crystal & symmetry & system & method & remark & result & observed \\
\hline
barium uranium manganese sulfide (Ba$_2$UMnS$_6$) & No. 225 & +1.5% uniaxial deformation along [110] & r2SCAN+SOC & - & net moment 0.49 μB per atom & - \\
intermetallic Ni$_5$Al$_3$ & No. 156 & ferromagnetic & optPBE-vdW & - & density of states within about 0.4 eV of the Fermi level 1.019 states/eV per atom; spin polarisation near the Fermi level -33.26 %; largest spin moment on one atom 0.595 μB & - \\
intermetallic V$_9$Cr$_4$ & No. 166 & - & r²SCAN & - & theoretical band gap 0.00 eV & - \\
Al2SSe2 & Cc & - & TPSSh & - & theoretical band gap 3.59 eV & - \\
C$_{26}$H$_{16}$O$_2$ & No. 14 & under biaxial strain of +2% in the (010) plane & HSE06+D3(BJ) & doubtful: the cell isn't fully relaxed & theoretical smallest direct gap 2.622 eV; hole mass (harmonic mean over directions) 2.096 m_e; energy relative to the unstrained cell 0.379 meV/atom; mean in-plane stress, positive in tension 0.380 GPa & - \\
intermetallic CdBi$_2$ & No. 164 & - & mBEEF & - & volume 30.8 Å³ per atom & - \\
CaAu4In2 & I4/mmm & -3% biaxial strain in the (100) plane & r2SCAN+D3(BJ) & - & density of states within about 0.2 eV of the Fermi level 0.282 states/eV per atom & - \\
CuAl$_3$As$_2$Se$_2$ & No. 115 & - & PET-OMat-S (machine-learned potential) & - & elastic constant C44 44.24 GPa; Poisson's ratio (Hill average) 0.278; longitudinal speed of sound in a polycrystal 5.189 km/s; transverse speed of sound in a polycrystal 2.878 km/s; elastic Debye temperature 336.4 K & - \\
BaIrPtO6 & P312 & - & r2SCAN+SOC & doubtful: the gap is so narrow that the bands may be crossed or inverted & theoretical band gap 0.11 eV & - \\
strontium tungsten tin oxide (Sr$_4$WSnO$_8$) & No. 123 & +1.5% uniaxial deformation along [100] & GGA-PBEsol & - & density of states within about 0.4 eV of the Fermi level 0.213 states/eV per atom; energy relative to the unstrained cell 2.263 meV/atom; uniaxial stress, positive in tension 3.409 GPa & - \\
SiSn & No. 82 & under biaxial strain of -1.6% in the (001) plane & evGW@r2SCAN & - & theoretical band gap 0.77 eV & - \\
ZrTiS4 & P2/m & +3% biaxial strain in the (100) plane & MACE-MPA-0+D3(BJ) (machine-learned potential) & - & energy relative to the unstrained cell 18.77 meV/atom; mean in-plane stress, positive in tension 4.660 GPa & - \\
VCoNiSi3 & R3m & - & MN15 & - & onset of strong absorption (10 per μm) 2.878 eV; reflectance at 589 nm 41.27 %; refractive index at 589 nm 4.593; extinction coefficient at 589 nm 0.000; refractive index at 193 nm 2.436; extinction coefficient at 193 nm 2.989 & - \\
SiN2 & Pa-3 & +2.4% biaxial strain in the (001) plane & mBJ & - & mean electron mass 0.61 electron masses & - \\
tungsten platinum telluride (WPtTe$_4$) & No. 10 & - & DFT-LDA & doubtful: the average over energy may be far from the value at the Fermi level itself, and can even change the other way & density of states within about 0.2 eV of the Fermi level 0.621 states/eV per atom & - \\
cadmium tin selenide (CdSn$_2$Se$_3$) & No. 71 & - & r²SCAN & - & density 6.251 g/cm³; mean distance to the nearest neighbour 2.892 Å; lattice constant a 4.177 Å; lattice constant b 5.985 Å; lattice constant c 12.47 Å; mean distance from the Cd site to its 6 nearest neighbours 2.897 Å & - \\
Cs$_5$AuO$_2$Te & No. 123 & +1.5% uniaxial deformation along [001] & HSE & - & theoretical band gap 2.17 eV & - \\
1T-palladium diselenide & - & - & HSE & - & theoretical band gap 0.00 eV & PdSe2 (layered pentagonal, Pbca): band gap = 0.5 eV (optical transmission and reflection) \\
Tl$_2$Ga$_2$S$_3$Se & No. 160 & - & N12-SX & - & theoretical band gap 0.88 eV & - \\
hafnium niobium chromium nitride (Hf$_4$NbCrN$_6$) & No. 38 & - & PET-OMat-S (machine-learned potential) & - & shear modulus (Hill average) 117.5 GPa; Young's modulus (Hill average) 299.4 GPa; Poisson's ratio (Hill average) 0.274; longitudinal speed of sound in a polycrystal 5.706 km/s; transverse speed of sound in a polycrystal 3.185 km/s; elastic Debye temperature 471.0 K & - \\
intermetallic Fe$_2$Ru$_9$Ag & No. 123 & - & PET-OMat-S (machine-learned potential) & - & elastic constant C44 161.6 GPa; Poisson's ratio (Hill average) 0.258; longitudinal speed of sound in a polycrystal 6.014 km/s; transverse speed of sound in a polycrystal 3.435 km/s; elastic Debye temperature 476.1 K & - \\
indium tantalate (InTaO$_4$) & No. 63 & under biaxial strain of -0.8% in the (001) plane & HSE & - & mean electron mass 0.57 electron masses & - \\
Au$_2$GaAsSe$_4$ & No. 82 & keeping the Ag$_2$GaAsSe$_4$ lattice & HSE & - & mean distance to the nearest neighbour 2.524 Å; mean distance from the Au site to its 4 nearest neighbours 2.639 Å & - \\
VO2 & Fm-3m & on the lattice of WO2 & GGA-PBEsol & - & elastic Debye temperature 629.7 K & unstrained VO2 (P21/c): Debye temperature = 750 K \\